First-principles data

| Compound | Space group | System | Theory | Atomic volume [A^3/atom] | experiment |
|---|---|---|---|---|---|
| orthorhombic NiPdGe2 | Pmn21, no. 31 | +0.75% isotropic strain within the (001) plane | DFT-PBEsol | 14.6 | - |
| orthorhombic SnTiSr2O6 | Pmm2, no. 25 | external pressure of 2.5 GPa | r²SCAN+D3(BJ)-ATM | 12.4 | - |
| hexagonal ordered W0.25Mo0.75Te2 | P-6m2, no. 187 | +1.2% isotropic strain within the (0001) plane | rev-vdW-DF2 | 25.8 | - |
| Ba3Ti2SnO9 | P4/mmm | +1.6% biaxial strain in the (100) plane | rigid-ion Morse (force field) | 13.5 | - |
| rhombohedral ScInZn3O6 | R3m, no. 160 | uniaxial strain ε = +2% along [11-20] | DFT-r2SCAN | 12.6 | - |
| rhombohedral ordered Si0.5Ge0.5 | R-3m, no. 166 | - | Tersoff (force field) | 21.3 | - |
| cubic C | Fd-3m, no. 227 | - | AM05 | 5.6 | volume = 5.67 Å³/atom (diffraction) |
| rhombohedral ordered In0.5Ga0.5P | R3m, no. 160 | +2% isotropic strain within the (0001) plane | CHGNet 0.3.0+D3(BJ) (machine-learned potential) | 22.6 | - |